First-principles data

At the PBE level, ZrSi3O8 [Pm] shows a density of 2.947 g/cm³, a mean distance to the nearest neighbour of 1.699 Å, a lattice constant a of 5.600 Å, a lattice constant b of 3.678 Å, a lattice constant c of 8.304 Å and a β of the conventional cell of 90.08 °.

According to spline MEAM (force field), hexagonal diamond Si [P6₃/mmc] (+3.6% (0001) biaxial strain) has a lowest optical phonon at the zone centre (negative if imaginary) of 167.6 cm⁻¹.

According to RPBE, tetragonal MnFe₇N₂ [P4/mmm] has a density of states within about 0.2 eV of the Fermi level of 0.797 states/eV per atom, a spin polarisation near the Fermi level of -58.96 % and a largest spin moment on one atom of 3.616 μB.

According to PBE, wurtzite ZnSe (-1.5% (0001) biaxial strain) has a mean electron effective mass of 0.10 electron masses. Measurements on unstrained ZnSe (zincblende, F-43m) find an electron mass of 0.14 m_e (300 K).

At the PBE level, monoclinic SnCdZn₂O₄ [Pm] shows a density of 6.072 g/cm³, a mean distance to the nearest neighbour of 2.058 Å, a lattice constant a of 5.690 Å, a lattice constant b of 3.451 Å, a lattice constant c of 5.963 Å and a β of the conventional cell of 95.89 °.

According to PBE, tetragonal GaAl₂As₃ [I4̄m2] has a volume of 23.6 Å³ per atom.

According to PBE, rhombohedral ordered CsI₀.₅Br₀.₅ [R3̄m] has a static dielectric constant of 6.1.

At the MACE-MPA-0 (machine-learned potential) level, trigonal ZrMoCN [P3m1] shows a volume of 11.6 Å³ per atom.

According to rev-vdW-DF2, WReS4 [P-6m2] (at 4 GPa) has a net magnetic moment of 0.00 μB per atom.

At the PBE+D3(BJ) level, monoclinic ordered CdS₀.₇₅Se₀.₂₅ [Cm] shows a volume of 25.8 Å³ per atom.

At the HSE06 level, Li4ZrTiSi2O10 [P4mm] (+1.2% biaxial strain in the (001) plane) shows a calculated smallest direct gap of 5.265 eV.

According to r2SCAN, orthorhombic MgZn₂O₃ [Imm2] (at 15 GPa) has a lattice constant a of 3.149 Å, a lattice constant b of 9.404 Å, a lattice constant c of 4.394 Å, a density of 5.182 g/cm³, a mean distance to the nearest neighbour of 1.908 Å and a shortest distance from O to its first shell of neighbours of 1.897 Å.

According to PET-MAD-S 1.6 (machine-learned potential), ThCr2Si2-type BaCu₂S₂ (uniaxial [100] strain of -2%) (remark: without LO-TO splitting) has a highest zone-center phonon frequency of 304 cm⁻¹.

At the PBEsol level, orthorhombic FeVO₄ [Cmmm] shows a formation energy of -1.97 eV per atom. Measurements on FeVO4 (P-1) find a formation enthalpy of -277.72 kcal/mol (298 K).

According to PBE, hexagonal Hf₂S [P6₃/mmc] ((0001) biaxial strain, ε∥ = -2.4%, ε⊥ = 0) has a mean distance to the nearest neighbour of 2.602 Å, a shortest distance from S to its first shell of neighbours of 2.602 Å and a longest distance from S to its first shell of neighbours of 2.602 Å.

According to PET-OMat-S (machine-learned potential), zinc-blende InN (at 3 GPa) has a volume of 15.7 Å³ per atom. As measured, InN (P63mc) at ambient pressure has a volume of 15.39 Å³/atom (diffraction).

At the r2SCAN level, Ba2SeS [P4/mmm] shows a lowest optical phonon at the zone centre (negative if imaginary) of 58.25 cm⁻¹.

At the PBE+D3(BJ) level, InGaAlP3 [Imm2] shows a calculated band gap of 1.47 eV.

At the PBEsol level, tetragonal Ga₄Al₃As₆Sb [I4̄m2] shows a volume of 23.7 Å³ per atom.

At the r2SCAN level, rhombohedral ordered Cd₀.₅Hg₀.₅S₀.₅Te₀.₅ [R3m] (at 0.5 GPa) shows a lowest optical phonon at the zone centre (negative if imaginary) of 20.24 cm⁻¹.

At the SevenNet-l3i5 (machine-learned potential) level, Ti3Mo3C4Si2 [P3m1] shows a volume of 12.1 Å³ per atom.

At the PBEsol level, tetragonal Cu₂NCl [P4̄m2] shows a density of states within about 0.2 eV of the Fermi level of 0.453 states/eV per atom and a mean Fermi velocity of 3.635 10⁵ m/s.

According to r2SCAN, MgCu6Zn [P4/mmm] (+1.6% biaxial strain in the (110) plane, other dimensions held) has a mean distance to the nearest neighbour of 2.590 Å, a shortest distance from Cu to its first shell of neighbours of 2.584 Å and a longest distance from Cu to its first shell of neighbours of 2.678 Å.

At the SCAN level, AlB2-type ZrB₂ shows a density of states within about 0.2 eV of the Fermi level of 0.095 states/eV per atom.